formula & symmetry & system & theory & remark & ionization energy [eV] & lab value \\
\hline
GaTaC$_{2}$ & R3m & (11$\bar{2}$0)-oriented surface, 3.4 Å slab & PBE & - & 4.21 & - \\
WSSe & P-3m1 & sheet, 1 layer & r²SCAN+D3(BJ) & doubtful & 5.97 & - \\
In$_{3}$GaTe$_{4}$ & Pm & isolated sheet, 2 monolayers & PBE+D3(BJ) & doubtful & 5.04 & - \\
Ga$_{3}$AlAs$_{4}$ & Cm & (010)-oriented surface, 4.1 Å slab & PBE & - & 5.35 & - \\
chalcopyrite MgSnAs$_{2}$ & - & (110)-oriented surface, 6.5 Å slab & PBE & - & 5.09 & - \\
In$_{5}$GaN$_{6}$ & P31m & (10$\bar{1}$0)-oriented surface, 15.6 Å slab & PBEsol & - & 5.32 & - \\
barium hydride chloride & - & (100) surface slab, ca. 9 Å thick, outermost barium exchanged for lead & PBEsol & - & 4.97 & - \\
SnGeO$_{4}$ & P2$_{1}$/c & (010)-oriented surface, 9.4 Å slab & PBE & - & 7.96 & - \\
mercuric selenide & P3$_{2}$21 & (10$\bar{1}$0)-oriented surface, 12.4 Å slab & PBE & - & 5.70 & HgSe (F-43m): ionisation energy 5.8 eV (photoelectric threshold) \\
Pb$_{3}$C$_{2}$Ge & P3m1 & (11$\bar{2}$0)-oriented surface, 5.9 Å slab & WC & - & 4.03 & - \\
Mg$_{3}$ZnO$_{4}$ & P3m1 & (11$\bar{2}$0)-oriented surface, 8.0 Å slab & revPBE & - & 4.89 & - \\
bismuth telluride iodide & - & substitutional Si on the Bi site in a sheet, in-plane strain ε$_{xx}$ = ε$_{yy}$ = +0.75%, 14.3% Si & PBE+D3(BJ) & doubtful & 5.20 & - \\
Mo4Se5S3 & Cm & sheet, 2 layers & HSE06@PBE & doubtful & 5.19 & - \\
In$_{3}$P$_{2}$As & Imm2 & (010)-oriented surface, 6.3 Å slab & LDA & - & 5.23 & - \\
β-silver(I) telluride & - & (001)-oriented surface, 7.7 Å slab & r²SCAN+D3(BJ) & - & 4.63 & - \\
InAlO$_{3}$ & R3c & (11$\bar{2}$0)-oriented surface, 7.8 Å slab & PBE+D3 & - & 6.67 & - \\
MgZnTe$_{2}$ & R3m & (11$\bar{2}$0)-oriented surface, 11.0 Å slab & PBEsol & - & 5.46 & - \\
YScInN3 & Imm2 & (010) surface, 4.7 Å film & LDA & - & 3.95 & - \\
tin tetrafluoride & I4/mmm & isolated sheet, 3 monolayers & r²SCAN+D3(BJ) & - & 11.33 & - \\
InAl$_{2}$P$_{2}$As & P3m1 & (11$\bar{2}$0)-oriented surface, 4.0 Å slab & HSEsol & - & 6.19 & - \\
3R-molybdenum disulphide & - & isolated sheet, 3 monolayers & HSE06@PBE & doubtful & 5.43 & MoS2 (2H monolayer, P63/mmc): ionisation energy 6.02 eV (monolayer, UPS) \\
tetrarooseveltite (bismuth(III) arsenate) & - & (001)-oriented surface, 8.7 Å slab & PBEsol & - & 7.26 & - \\
Si$_{2}$GeN$_{4}$ & P2$_{1}$/m & (010)-oriented surface, 7.4 Å slab & PBEsol & - & 5.87 & - \\
β-GaAlO$_{3}$ & C2/m & (100)-oriented surface, 11.9 Å slab & PBEsol & - & 7.17 & - \\